DFT results

crystal & space group & case & lab value & theory & remark & result \\
\hline
orthorhombic WHfSi$_{2}$ & Pmc2$_{1}$ & - & - & PBEsol & - & density of states within about 0.2 eV of the Fermi level 0.601 states/eV per atom \\
ferroelectric LiNbO$_{3}$ & R3c & shear strain of +2.25% between the [1-100] and [0001] directions & - & PBE & doubtful & electron effective mass 1.42 electron masses \\
rhombohedral BAlPBi & R3m & at 4 gigapascals & - & PBE+D3(BJ) & - & density of states within about 0.2 eV of the Fermi level 0.310 states/eV per atom; mean Fermi velocity 9.464 10⁵ m/s \\
rhombohedral ordered PbS$_{0.25}$Se$_{0.75}$ & R-3m & -1% axial strain in the [11-20] direction & - & GFN1-xTB (tight binding) & - & volume 25 Å³ per atom \\
tetragonal Ba$_{2}$CaTi$_{3}$O$_{9}$ & P4/mmm & - & - & MACE-MPA-0+D3(BJ) (machine-learned potential) & - & lowest optical phonon at the zone centre (negative if imaginary) -152.8 cm⁻¹ \\
Pb2SnTiO6 & Amm2 & +1% biaxial strain in the (001) plane & - & PBEsol & - & energy relative to the unstrained cell 1.619 meV/atom; mean in-plane stress, positive in tension 2.158 GPa \\
rhombohedral Sc$_{2}$Se$_{2}$Te & R-3m & - & - & rev-vdW-DF2 & - & density 4.767 g/cm³; mean distance to the nearest neighbour 2.701 Å; lattice constant a 3.965 Å; lattice constant c 28.82 Å; mean distance from the Sc site to its 6 nearest neighbours 2.822 Å \\
MoFeGa & I4mm & - & - & LAK & doubtful & calculated band gap 0.0 eV \\
trigonal InAlPSb & P3m1 & -3% biaxial (11-20) strain at constant perpendicular cell length & - & PBE & - & mean distance to the nearest neighbour 2.520 Å; shortest distance from Al to its first shell of neighbours 2.462 Å; longest distance from Al to its first shell of neighbours 2.627 Å \\
tetragonal Y$_{2}$O$_{3}$ & P-42$_{1}$c & biaxially strained by +1.6% in the (110) plane & - & TPSS & doubtful & hole mass (harmonic mean over directions) 3.269 m_e \\
trigonal LaLuY$_{2}$O$_{6}$ & P3m1 & biaxially strained by -0.75% in the (0001) plane & - & rev-vdW-DF2 & doubtful: it includes the strain energy of another functional's geometry & energy relative to the unstrained cell 0.669 meV/atom \\
monoclinic ordered Hf$_{0.25}$Ti$_{0.75}$O$_{2}$ & P2 & biaxially strained by +1.5% in the (001) plane & - & PBE & - & longest distance from O to its first shell of neighbours 2.223 Å; strain normal to the (001) plane -1.247 % \\
2H-SiC & P63mc & started as wurtzite & band gap 3.2 eV (2H) & LDA & - & calculated band gap 2.1 eV \\
trigonal InBP$_{2}$ & P3m1 & - & - & MACE-MPA-0 (machine-learned potential) & - & formation energy 0.2 eV per atom \\
orthorhombic ZrSiO$_{4}$ & Ima2 & - & ZrSiO4 (I41/amd): band gap 7.1 eV (estimate from synchrotron-excited luminescence spectra) & HSE06@PBE & - & calculated band gap 6.2 eV \\
trigonal CdNi$_{3}$Zn$_{4}$O$_{8}$ & P3m1 & - & - & PBE+U & - & formation energy -1.4 eV per atom \\